formula	symmetry	system	functional	remark	volume [Å³ per atom]	observed
ZrCoZn	Cmcm	-1.6% axial strain in the [001] direction	HISS	-	14.9	-
epsilon-TiO	-	ε_biax = +1.5% in the (0001) plane	HSE06 hybrid DFT	-	10.3	unstrained TiO (Fm-3m): volume = 9.11 Å³/atom (diffraction)
Ba₂TlAlO₅	Imma	-	r2SCAN meta-GGA	-	16.1	-
OsAl₂	I4/mmm	-	r2SCAN meta-GGA	-	13.8	-
PdCu2Sn4	R-3m	-	r2SCAN+rVV10	-	20.1	-
Nb₄C₂SeSTe₂	Cm	-	HSE06+D3(BJ)	-	16.7	-
Pd₂SiGe₂	Cm	-	r2SCAN meta-GGA	-	17.6	-
Al7P4SbAs2	P1	-	BEEF-vdW	-	22.8	-
CaAgSb	P6₃mc	-	r2SCAN meta-GGA	-	25.1	CaAgSb (Pnma): volume = 24.75 Å³/atom (diffraction)
PtZnGa	P6̄2m	-	PET-OMat-S (machine-learned potential)	-	15.7	-
Ga2AlAs3	I-4m2	-1% biaxial strain in the (001) plane	N12	-	22.2	-
HgGa₄As₄S	R3m	-	HISS	-	22.9	-
YTiAl	P4/nmm	-	optB88-vdW	-	22.4	-
SnSiGe₂	P3m1	ε_biax = +2% in the (0001) plane	DFT (PBEsol)	-	25.5	-
ZnIn₄N₄S	R3m	-	BEEF-vdW	-	17.1	-
Al7P2As3Sb2	R3m	-	r2SCAN+rVV10	-	23.8	-
Y₂PdZnO₆	R3̄	-	DFT (PBEsol)	-	11.5	-
ZrTiSe₄Br₄	C2	-	r2SCAN+D3(BJ)	-	26.6	-
PdPtH₆	R3̄	ε_biax = -1.6% in the (101̄0) plane	SevenNet-l3i5 (machine-learned potential)	-	8.6	-
LaNi₂Ga	R3̄m	-	AM05	-	17.7	-
Ca₂MgNAs	P4/mmm	-	WC	-	18.9	-
Mg₂ZnO₃	P4/nmm	+3% axial strain in the [100] direction	AM05	-	9.7	-
A15 V3Ga	Pm-3n	-	r2SCAN meta-GGA	-	13.4	-
Pt4Al3Sn5	P-43m	-	PET-OMAD-S (machine-learned potential)	-	20.1	-
Mo2Si	I4/mcm	-	DFT-LDA	-	14.0	-
Li4Mg3ZnAs4	P-43m	-	DFT (PBEsol)	-	18.8	-
Au₂CdSiTe₄	I4̄2m	-	MS1	-	30.2	-
Si₅C	Imm2	pressurized to 4.5 GPa	DFT (PBEsol)	-	15.6	-
SbSe₅	P2/m	-	DFT-LDA	-	23.4	-
InGa₂Al₃P₆	P4̄m2	pressurized to 1.5 GPa	PET-OMAD-S (machine-learned potential)	-	20.7	-
CdGaAsSe	R3m	-	MACE-MPA-0 (machine-learned potential)	-	26.7	-
NbFeIr₆	P6̄m2	-	GAM	not the ground state	14.5	-